Calculated properties

With r2SCAN meta-GGA, we obtain for LaSc3S6 [P21/m] (remark: without LO-TO splitting) a top optical phonon of 364 cm-1.
With r2SCAN meta-GGA, we obtain for PbTi3O7 [P21/m] (remark: without LO-TO splitting) a top optical phonon of 824 cm-1.
Calculations on ordered In0.875Ga0.125P [F-43m] with r²SCAN+rVV10 (remark: without LO-TO splitting) yield a top optical phonon of 343 cm-1.
With r2SCAN meta-GGA, we obtain for Sr3Ga4O9 [P-1] (remark: without LO-TO splitting) a top optical phonon of 755 cm-1.
With r2SCAN meta-GGA, we obtain for HfVSi [P4/nmm] (remark: without LO-TO splitting) a top optical phonon of 395 cm-1.
In the lab, HfS2 (P-3m1) shows a highest zone-centre phonon of 336 cm⁻¹ (single crystal, Raman scattering). With r²SCAN+rVV10, we obtain for HfS2 [P63/mmc] (remark: has imaginary modes; without LO-TO splitting) a top optical phonon of 334 cm-1.
Calculations on MnTe2O5 [Pbcn] with r²SCAN+U (remark: without LO-TO splitting) yield a top optical phonon of 785 cm-1.
When ZnGa2O4 (Fd-3m) is measured, the highest zone-centre phonon is 706 cm⁻¹ (powder, Raman). Calculations on ZnGa2O4 spinel with r2SCAN meta-GGA (remark: without LO-TO splitting) yield a top optical phonon of 709 cm-1.